Crystal	Space group	System	observed	Method	Remark	Result
wurtzite cadmium(II) selenide	-	-	a = 4.298 Å (hexagonal), density 5.66 g/cm³ (cadmoselite, wurtzite type, X-ray density)	r2SCAN	-	unit-cell edge length a 4.340 angstrom; c 7.077 angstrom; density ρ 5.505 g/cm3; mean nearest-neighbour (NN) spacing 2.655 angstrom; shortest Cd–neighbor distance in the first coordination shell 2.655 angstrom; maximum first-shell bond length around cadmium 2.660 angstrom
TaNO	I4<sub>1</sub>md	-	-	HSE06	doubtful: it includes the strain energy of another functional's geometry	E<sub>form</sub> -1.97 eV atom⁻¹
MgZnAl	P-62m	-	-	HSE06	-	E<sub>form</sub> -0.04 eV atom⁻¹
AuZnAl4	I41/amd	-	-	r2SCAN	-	ab-plane electron-phonon resistivity at 300 K 7.397 μΩ cm; phonon-limited resistivity along the c axis at 300 K 6.873 μΩ cm; λ 0.256; electronic mean free path ℓ at 300 K 23.71 nm
Cr3PtN	Pm-3m	-	-	MACE-MPA-0 (machine-learned potential)	not the ground state	lowest optical phonon frequency at Γ (imaginary shown as negative) 84.03 cm^-1
Cs2Na3LiF6	C2	-	-	HSE06	-	computed E<sub>g</sub>^dir 8.121 eV
CSi7	Pmm2	-	-	PET-OMAD-S (machine-learned potential)	-	bulk modulus 104 GPa
Hf<sub>3</sub>Ta<sub>2</sub>NbC<sub>6</sub>	P-3m1	-	-	PBEsol	-	electronic density of states near the Fermi level (within about 0.4 eV) 0.275 states/eV per atom; G<sub>VRH</sub> 215.2 GPa; VRH Young's modulus 518.8 GPa; elastic stiffness c11 570.9 GPa; elastic stiffness c12 139.4 GPa; elastic stiffness c13 170.3 GPa
Al<sub>2</sub>CO (aluminium monoxycarbide)	R-3m	-	-	PBEsol	-	electron band mass 0.28 m0
chalcopyrite copper thiogallate	-	uniaxially strained by -3% along [110]	-	r2SCAN	-	E<sub>strain</sub> 5.777 meV atom⁻¹; σ (uniaxial, tension positive) -3.315 GPa
Sn2GeSi9	P3m1	+1.2% uniaxial strain along [0001]	-	HSE06	-	E<sub>strain</sub> 1.840 meV atom⁻¹; σ (uniaxial, tension positive) 2.164 GPa
Ta<sub>2</sub>NbWO<sub>6</sub>	R3	-	-	PBEsol	-	unit-cell edge length a 4.811 angstrom; c 16.64 angstrom; density ρ 10.97 g/cm3; mean nearest-neighbour (NN) spacing 2.092 angstrom
Pb<sub>2</sub>Sb<sub>2</sub>O<sub>7</sub> (lead pyroantimonate)	C2/m	-	-	SOGGA	-	bulk modulus 83 GPa
MnRuAuAl	F-43m	-	-	PET-OMat-S (machine-learned potential)	-	lowest optical phonon frequency at Γ (imaginary shown as negative) 124.5 cm^-1
Ba<sub>3</sub>Lu<sub>4</sub>O<sub>9</sub>	R3	-	volume 16.24 Å³/atom (diffraction)	r2SCAN	-	cell volume per atom 16.1 Å³/atom
SrPb<sub>5</sub>Te<sub>6</sub>	C2/m	(010)-plane biaxial strain: +1.5%	-	r2SCAN	-	E<sub>strain</sub> 3.746 meV atom⁻¹; mean in-plane stress σ<sub>∥</sub> (positive = tensile) 1.103 GPa
tetragonal HfNbO4	I-4m2, #119	at p = 16 GPa	-	r2SCAN	doubtful	c-axis resistivity scaling figure of merit (ρ<sub>0λ</sub>) 19.96 10⁻¹⁶ Ω m²
GaSCl	P2<sub>1</sub>/m	using the AlSCl cell parameters	-	HSE06+D3	-	mean nearest-neighbour (NN) spacing 2.181 angstrom; mean distance between the gallium site and the 4 closest atoms 2.275 angstrom
GaAl<sub>2</sub>N<sub>3</sub>	Imm2	under 5 GPa pressure	-	r2SCAN	-	cell volume per atom 10.5 Å³/atom
Y<sub>2</sub>BiSbTe<sub>6</sub>	Pm	-	-	PBEsol	-	computed energy gap 0.44 eV
ullmannite-type IrSbS	-	-	-	HSE06	-	computed energy gap 2.20 eV
MoIr<sub>3</sub>Al<sub>2</sub>	P4/mmm	-	-	r2SCAN	-	cell volume per atom 13.8 Å³/atom
Au2Al	P21/m	-	-	PET-OMAD-S (machine-learned potential)	-	cell volume per atom 16.7 Å³/atom
RhAlCu6	P4/mmm	-	-	MS2	-	computed energy gap 0.00 eV